PBEsol predicts that Sn$_6$S$_2$Se$_3$Te in No. 10 has a bulk modulus B of 56 GPa.
MACE-MPA-0 (machine-learned potential) gives CoRh$_2$Ni$_3$Zn$_6$ in No. 71 a bulk modulus B of 153 GPa.
PBEsol predicts that Zr$_3$CuZn$_2$ in No. 99 has a bulk modulus B of 94 GPa.
HSE06 gives CaNi$_2$LiZn$_2$ in No. 164 a bulk modulus B of 58 GPa.
HSE06 predicts that Mg$_2$Al$_3$In$_3$ in No. 21 has a bulk modulus B of 51 GPa.
PET-OMAD-S (machine-learned potential) predicts that LuGaB2O6 in R-3 has a bulk modulus B of 148 GPa.
MACE-MPA-0 (machine-learned potential) gives Cs$_2$HOCl in No. 11 a bulk modulus B of 12 GPa.
MACE-MPA-0 (machine-learned potential) predicts that BaSrMnTeO6 in F-43m (remark: not the ground state) has a bulk modulus B of 117 GPa.
SevenNet-l3i5 (machine-learned potential) predicts that KB$_2$AsO$_6$ in No. 148 has a bulk modulus B of 66 GPa.
PET-MAD-S 1.6 (machine-learned potential) gives CsTlSnF6 in P312 a bulk modulus B of 17 GPa.
r2SCAN predicts that HfPdSi in No. 62 has a bulk modulus B of 183 GPa.
Experiment gives YAg (Pm-3m) a bulk modulus of 70.1 GPa (single crystal, from measured single-crystal elastic constants). HSE06 predicts that YAg in No. 63 has a bulk modulus B of 61 GPa.
PBEsol predicts that KLiCdTe$_2$ in No. 156 has a bulk modulus B of 24 GPa.
PBEsol gives HfTiPdCu in No. 99 a bulk modulus B of 152 GPa.
PET-MAD-S 1.6 (machine-learned potential) predicts that CsCaLaCl$_6$ in No. 149 has a bulk modulus B of 12 GPa.
PBEsol predicts that In$_4$Bi$_3$Se in No. 121 has a bulk modulus B of 36 GPa.
PET-MAD-S 1.6 (machine-learned potential) predicts that Ta$_2$VAlN$_2$ in No. 129 has a bulk modulus B of 242 GPa.
PBEsol predicts that In$_2$Ga$_2$SbAs$_3$ in No. 5 has a bulk modulus B of 57 GPa.
PET-OMAD-S (machine-learned potential) predicts that MgNbSb in No. 129 (remark: doubtful: the cell is unstable against strain in DFT) has a bulk modulus B of 81 GPa.
SevenNet-0 (machine-learned potential) predicts that Co$_5$Al$_2$ in No. 166 has a bulk modulus B of 218 GPa.
MACE-MPA-0 (machine-learned potential) gives SrIrFeB2 in I-4m2 a bulk modulus B of 88 GPa.
EAM (force field) gives Mo4W3Al in Pmmm a bulk modulus B of 236 GPa.
PBEsol predicts that Hf$_2$VAu in No. 123 has a bulk modulus B of 149 GPa.
HSE06 gives Ta$_2$VCo$_2$Ru in No. 12 a bulk modulus B of 265 GPa.
MACE-MPA-0 (machine-learned potential) gives SrB$_2$ZrS$_3$O$_3$ in No. 1 a bulk modulus B of 66 GPa.
HSE06 gives BaCdCuAs$_2$ in No. 119 a bulk modulus B of 53 GPa.
MACE-MPA-0 (machine-learned potential) predicts that TiCuZnIn in No. 216 has a bulk modulus B of 92 GPa.
PET-OMAD-S (machine-learned potential) gives CaZn$_3$O$_4$ in No. 215 a bulk modulus B of 122 GPa.
PBEsol predicts that Ca$_2$PdO$_4$ in No. 65 has a bulk modulus B of 104 GPa.
HSE06 gives Mg$_2$CdZn$_2$O$_5$ in No. 119 a bulk modulus B of 128 GPa.
PBEsol gives Sc$_3$In$_4$Si$_2$ in No. 189 a bulk modulus B of 78 GPa.
PET-OMat-S (machine-learned potential) predicts that LaIrGe in No. 187 has a bulk modulus B of 92 GPa.